crystal, symmetry, system, lab value, method, remark, result
orthorhombic NbMoB₂, Amm2, -, -, PET-OMAD-S (machine-learned potential), without LO-TO splitting, highest optical phonon frequency at Γ 638 cm⁻¹
beta-tungsten monoboride, Cmcm, uniaxial [001] strain of -0.5%, -, TM, -, average DOS within approximately ±0.2 eV of the Fermi level 0.399 states/eV per atom; average electron speed at the Fermi level 6.669 10⁵ m/s; strain energy 0.341 meV atom⁻¹; tension-positive uniaxial stress -2.093 GPa
orthorhombic LaScO3, Pnma, +0.8% biaxial strain in the (001) plane, unstrained LaScO3 (Pnma): band gap = 6.0 eV (onset of optical conductivity), HSE, -, "theoretical minimum direct band gap 5.902 eV; strain energy 1.438 meV atom⁻¹; average in-plane normal stress (+ tensile, − compressive) 2.154 GPa"
Mo2AuC, R3m, -, -, PET-OMAD-S (machine-learned potential), -, "stiffness matrix element C44 81.73 GPa; Poisson's ratio (Voigt–Reuss–Hill average) 0.331; longitudinal sound speed in the polycrystalline material 5.222 km/s; speed of sound (shear waves, polycrystal) 2.622 km/s; Debye temperature (elastic) 367.6 K"
AlN, R3m, +1.6% uniaxial strain along [0001], "AlN (F-43m): highest zone-centre phonon = 646 cm⁻¹ (film, infrared spectroscopic ellipsometry)", r²SCAN, without LO-TO splitting, highest optical phonon frequency at Γ 858 cm⁻¹
monoclinic Rb₄RhO₄, C2/m, -, -, DFT-LDA, doubtful: it includes the strain energy of another functional's geometry, formation enthalpy -1.38 eV atom⁻¹
orthorhombic Ti₂V₂CN, Imm2, -, -, GGA-PBEsol, -, "longitudinal sound speed in the polycrystalline material 8.176 km/s; speed of sound (shear waves, polycrystal) 4.619 km/s; Debye temperature (elastic) 673.0 K"
orthorhombic CsZn₂GaSe₄, I222, -, -, r²SCAN, -, harmonic average of the effective mass of holes over crystal directions 1.107 m0
Cd2SeTe, R3m, -, -, HSE, -, theoretical energy gap 1.04 eV
CsKPdGe2, P-6m2, +2% biaxial strain in the (10-10) plane, -, HSE, -, volume 44.7 A^3/atom
GaTaO4, C2/m, -, -, r²SCAN, -, volume 12.4 A^3/atom
tetragonal Ga₂AlP₃, I4̄m2, -, -, GW (G₀W₀@r2SCAN), -, theoretical energy gap 2.28 eV